ZrHgCd [F-43m]
functional: HSE06
calculated minimum direct energy gap: 0.32 eV

CaY2GeCl4 [P-3m1], gap: G0W0, wavelength: 1064, thickness: 500
functional: r2SCAN with independent particles and G0W0's gap, at 1064 nm
index of refraction at λ = 1064 nm (if hν is below the direct bandgap): 3.03
birefringence Δn at 1064 nm for a photon energy below the direct gap: 1.074

Zr2SnO5 [P21/c], gap: G0W0, wavelength: 589, thickness: 500
functional: r2SCAN with independent particles and G0W0's gap, where absorption reaches 1 per μm
remark: by direct transitions alone, 0.21 eV above the indirect gap
absorption onset (α = 1 μm⁻¹): 3.84 eV

SrSbO3 [P21/c]
functional: HSE06
calculated E_gap: 2.0 eV

titanium(III) oxyfluoride [P4/mmm]
functional: r2SCAN+U
maximum local magnetic moment: 0.62 Bohr magnetons
saturation magnetisation μ_0M_s: 0.00 T
absolute spin polarisation at the Fermi level: 0.0 %
lowest energy among non-FM spin configurations, referenced to FM: -94 meV per magnetic atom

Cs3NiGe4 [Pmmn]
functional: r2SCAN+rVV10
ΔEf: -0.2 eV/atom

monocalcium aluminate [P21]
functional: r2SCAN
static dielectric constant κ: 9

Sr2CuO3 [Immm]
functional: vdW-DF-cx
ΔEf: -2.2 eV/atom

LiTiBO4 [I-4]
functional: r2SCAN
density: 2.86 g/cm3
atomisation energy per atom: 6.21 eV/atom

AgHgPS4 [Pc]
functional: HSE06
calculated E_gap: 2.5 eV
experiment: band gap = 2.63 eV (optical band gap)

SrCu2GeS4 [I222]
functional: r2SCAN
calculated E_gap: 0.6 eV
experiment: SrCu2GeS4 (trigonal): band gap = 2.8 eV

Na2Li2SeS [P-6m2]
functional: r2SCAN+rVV10
magnetization M: 0.0 Bohr magnetons per atom

Ag2SnBr6 [P-31m]
functional: HSE06
calculated E_gap: 0.5 eV

TlInI2 [Fm-3m], temperature: 300
functional: PET-OMat, anharmonic (SCPH) (on a structure that the potential relaxed and DFT didn't)
static ω_min in the supercell (SCPH, ML potential, T = 300 K): 9 cm-1
lowest static phonon frequency among unit-cell-doubling modes at 300 K from SCPH using a machine-learning interatomic potential: 9 cm-1
static-limit frequency of the softest q = 0 optical phonon (if polar) at 300 K from SCPH with a machine-learned force field: 17 cm-1
lattice anharmonicity σ from SCPH calculations at 300 K with a machine-learned force field: 0.69
F_vib(300 K, SCPH, MLIP): -138.2 meV/atom

Ca3SnS4 [R3m]
functional: r2SCAN+rVV10
remark: or more
energy separation to the next band at the valence band maximum: 3.00 eV
closest approach in energy of the top valence band to the next lower band around the VBM: 3.00 eV

YTeCl [Pmmn]
functional: HSE06+D3
calculated minimum direct energy gap: 2.09 eV
density: 4.44 g/cm3
ΔE vs. competing phases: 74 meV/atom